PET-MAD-S 1.6 (machine-learned potential) gives CIn6NP in P-1 a bulk modulus K of 55 GPa.

PBEsol predicts that a neutral Se-on-Ag antisite in SrScAgSSe2 in Cmcm (36-atom cell) has a net magnetic moment of the simulation cell (spin only) of 0.944 μB and a highest spin magnetic moment among all atomic sites of 0.163 μB.

MS0 predicts that neutral B at an interstitial site (B_i) in intermetallic CoAl11 in P-3m1 (calculated in a cell of 48 atoms) (remark: doubtful: the cells may be in different spin or electronic states, so their differences needn't come from the stated change) has a near-Fermi-level density of states (DOS, window half-width ≈ 0.4 eV) of 0.407 states/eV per atom, a spin polarization near EF of -9.21 % and a highest spin magnetic moment among all atomic sites of 1.298 μB.

HISS gives intermetallic Y2ScGa6 in P6/mmm a near-Fermi-level density of states (DOS, window half-width ≈ 0.2 eV) of 0.352 states/eV per atom.

HSE06 predicts that the rubidium calcium fluoride(101) surface in P4/mbm (slab thickness = 14.5 Å) has a calculated band gap Eg of 7.4 eV. Experimentally, bulk RbCaF3 (Pm-3m) has a band gap of 10.9 eV.

DD-RSH-CAM gives the neutral O vacancy (V_O) (site 1 of 3) in nickel metasilicate in C2/c (calculated in a cell of 40 atoms) a highest spin magnetic moment among all atomic sites of 1.861 μB.

HSE12 gives the potassium sodium phosphide KNa2P in Pmmn (remark: doubtful) a harmonic mean of the directional hole effective masses of 1.139 m0.

r2SCAN predicts that Ba at the Sc position (Ba_Sc) in wolframite-type scandium niobate in P2/c (1 of 4 replaced) has an energy of substitution of 5.5 eV.

HSE06 predicts that the (100) surface of scandium nickel aluminum nitride ScNiAlN in P4/nmm (slab thickness = 9.9 Å) has a near-Fermi-level density of states (DOS, window half-width ≈ 0.2 eV) of 0.345 states/eV per atom.

r2SCAN gives Ge at the Cu position (Ge_Cu) in copper aluminate in Fddd (1 of 4 replaced) a spin polarization near EF of -78.79 %, a net magnetic moment of the simulation cell (spin only) of 1 μB and a highest spin magnetic moment among all atomic sites of 0.325 μB.

r²SCAN50 predicts that the neutral In vacancy (V_In) (site 1 of 3) in indium gallium aluminum nitride In3Ga4AlN8 in P3m1 (calculated in a cell of 48 atoms) has a net magnetic moment of the simulation cell (spin only) of 3 μB and a highest spin magnetic moment among all atomic sites of 0.681 μB.

PBEsol gives the yttrium iridium aluminum boride Y2Ir6Al3B in P-6m2 (remark: doubtful: the cell and its end members may not have kept one structure) a mixing energy relative to YIr3B2 and YIr3Al2 in the P6/mmm structure of 74.15 meV/atom.

HSE06 gives Li at the Pd position (Li_Pd) (site 1 of 3) in strontium palladium zinc phosphide Sr2Pd4ZnP3 in C222 (1 of 12 replaced) a near-Fermi-level density of states (DOS, window half-width ≈ 0.4 eV) of 0.317 states/eV per atom.

HSE06 gives the intermetallic Nb8Fe(001) surface in Fmmm (slab thickness = 20.5 Å) a calculated band gap Eg of 0.0 eV.

LDA predicts that the intermetallic Y2PtAl(110) surface in P4/mmm (slab thickness = 12.5 Å) has a near-Fermi-level density of states (DOS, window half-width ≈ 0.2 eV) of 0.658 states/eV per atom.

PBEsol gives a neutral O interstitial in Fe4RhPt in F-43m (24-atom cell) a near-Fermi-level density of states (DOS, window half-width ≈ 0.4 eV) of 1.056 states/eV per atom, a spin polarization near EF of 19.70 %, a net magnetic moment of the simulation cell (spin only) of 36.84 μB and a highest spin magnetic moment among all atomic sites of 2.348 μB.

WC predicts that a (001) film of intermetallic SrMg6La5 (~8 Å slab cut parallel to {110} of the cubic parent structure, with Lu occupying the outermost La sites) (remark: doubtful) has a near-Fermi-level density of states (DOS, window half-width ≈ 0.2 eV) of 1.136 states/eV per atom.

MACE-MPA-0 (machine-learned potential) predicts that the scandium zirconium iron silicide ScZrFeSi2 in C2/m has a bulk modulus K of 131 GPa.

HSE06 predicts that the intermetallic WPt5Zn4(110) surface in P4/mmm (slab thickness = 3.9 Å) has a calculated band gap Eg of 0.0 eV.

optB88-vdW gives intermetallic Mg2Zn3Al2 in C2/m a near-Fermi-level density of states (DOS, window half-width ≈ 0.2 eV) of 0.297 states/eV per atom.

TASK gives a sheet of palladium tin telluride Pd5SnTe2 in I4/mmm (N = 2 layers) a calculated band gap Eg of 0.0 eV.

r2SCAN gives a neutral native Al interstitial (Al_i) in Al4As3N in C2 (calculated in a cell of 48 atoms) a near-Fermi-level density of states (DOS, window half-width ≈ 0.4 eV) of 0.072 states/eV per atom.

LDA gives Si at the Ge position (Si_Ge) (next to 4 Ge and 4 Sn) in tin germanide Sn3Ge2 in Cm (doped with 25% silicon) a near-Fermi-level density of states (DOS, window half-width ≈ 0.4 eV) of 0.451 states/eV per atom.

HSE06 gives the intermetallic MnFe2Ga(010) surface in Immm (slab thickness = 6.0 Å) (remark: doubtful: it includes the strain energy of another functional's geometry) a γ_surf of 1.3 J m-2.

LDA predicts that stibnite antimony sulfide in Pnma has an atomic volume of 23 A^3/atom. Measurements on it find a volume of 24.41 Å³/atom (diffraction).

HSE06 predicts that S at the P position (S_P) in AlAs3Ga3P in P3m1 (1 of 4 replaced) (remark: doubtful) has a calculated largest eigenvalue gap in the neighborhood of the Fermi level of 1.018 eV, a net magnetic moment of the simulation cell (spin only) of 0.000 μB and a highest spin magnetic moment among all atomic sites of 0.000 μB.

HSE06 gives the neutral Cu vacancy (V_Cu) in intermetallic Ba2PdCuAl6 in R-3m (40-atom supercell, elemental reference states) (remark: doubtful: it includes the strain energy of another functional's geometry) a formation energy of 1.8 eV.

PBEsol gives the (001) surface of HfZr5In6 in Immm (13.2 Å film) a γ_surf of 1.4 J m-2.

BEEF-vdW gives Zn at the Mg position (Zn_Mg) in double perovskite Ba2MgMoO6 (1 of 4 replaced) an energy of substitution of 3.1 eV.

r2SCAN gives the (111) surface of scandium aluminum oxide Sc6Al2O in Fm-3m (slab thickness = 10.1 Å) a mean distance to the closest neighbouring atom of 2.391 angstrom, a height difference between the highest and lowest nuclei in the film of 7.740 angstrom and a minimum nearest-neighbour distance of 2.180 angstrom.

LDA predicts that the zirconium tantalum sulfide Zr3TaS8 in R-3m (remark: doubtful: it includes the strain energy of another functional's geometry) has a ΔEf of -1.5 eV atom⁻¹.

PBE0-1/3 predicts that Sc substituting for Ba (6-fold site) in Ba3P2O8 in R-3m (8.33% Sc) has a net magnetic moment of the simulation cell (spin only) of 1 μB.